Calculated properties

With HSE12, we obtain for L12 Ni3Sn a mean atomic volume of 12.4 Å³/atom. As measured, it has a volume of 13.03 Å³/atom (diffraction). With r²SCAN+rVV10, we obtain for CdZn5Te6 (R3m) a mean atomic volume of 29.1 Å³/atom. Calculations on monoclinic NiP2 ((010) biaxial strain, ε = -1.5%) with PET-OMat-S (machine-learned potential) yield a mean atomic volume of 14.6 Å³/atom. Experiment gives unstrained NiP2 (C2/c) a volume of 14.50 Å³/atom (diffraction). Calculations on NbV5N3 (Cm) with PBEsol yield a mean atomic volume of 10.7 Å³/atom. Calculations on CeSnO4 (P4/nmm) (superlattice period 2 + 2) with HSE06 yield a mean atomic volume of 12.0 Å³/atom. Calculations on 1T-VSe2 (P-3m1) (+0.8% biaxial strain in the (0001) plane) with HSE06+D3(BJ) yield a mean atomic volume of 19.2 Å³/atom. Calculations on RbMgH2F (P4/mmm) (+0.75% axial strain in the [110] direction) with PET-OMAD-S (machine-learned potential) yield a mean atomic volume of 13.6 Å³/atom. Calculations on CdTa2O6 (C2/m) with PBEsol yield a mean atomic volume of 13.3 Å³/atom. Calculations on Hg6S2Te3Se (P1) with Stillinger-Weber (force field) yield a mean atomic volume of 29.6 Å³/atom. Calculations on YPd2CuGa2 (P-3m1) with r²SCAN+SOC yield a mean atomic volume of 17.1 Å³/atom. With PBEsol, we obtain for LiSr2AgO4 (P4/mmm) a mean atomic volume of 13.6 Å³/atom. With PBEsol, we obtain for Nb2GaC (R3m) a mean atomic volume of 14.1 Å³/atom. With r2SCAN, we obtain for Ta3InB (Pm-3m) a mean atomic volume of 16.8 Å³/atom. With LDA, we obtain for wurtzite GaP (-0.8% axial strain in the [11-20] direction) a mean atomic volume of 20.0 Å³/atom. In experiments on unstrained GaP (F-43m), the volume is 20.24 Å³/atom (diffraction). Calculations on AlInSe2 (P4/mmm) with HSE06 yield a mean atomic volume of 22.7 Å³/atom. Calculations on NbW4Mo (C2/m) (at p = 6 GPa) with PBEsol yield a mean atomic volume of 15.6 Å³/atom. Calculations on AlAsSiSe (P3m1) (+2% axial strain in the [11-20] direction) with rVV10 yield a mean atomic volume of 24.8 Å³/atom. Calculations on NbWB (Cmcm) with r²SCAN+SOC yield a mean atomic volume of 12.9 Å³/atom. With PBEsol, we obtain for La2Sc (Cmcm) a mean atomic volume of 30.7 Å³/atom. With SevenNet-l3i5 (machine-learned potential), we obtain for CaPbO2S (P4mm) a mean atomic volume of 19.1 Å³/atom. Calculations on Sr2YLuAg2Se6 (Cm) with PET-MAD-S 1.6 (machine-learned potential) yield a mean atomic volume of 26.0 Å³/atom. With EAM (force field), we obtain for TaW2Mo (Immm) (at p = 4 GPa) a mean atomic volume of 16.1 Å³/atom. With PET-MAD-S 1.6+D3(BJ) (machine-learned potential), we obtain for ZnAl2Se4 (I-42m) ((110) biaxial strain, ε = -1%) a mean atomic volume of 23.1 Å³/atom. Experimentally, unstrained ZnAl2Se4 (I-4) has a volume of 23.58 Å³/atom (diffraction). With PBEsol, we obtain for zinc-blende MgSe a mean atomic volume of 26.1 Å³/atom.